- L12 Pt$_3$Sc: PBE+D3 heat of formation -1.1 eV atom⁻¹ [experiment: formation enthalpy -380 kJ/mol]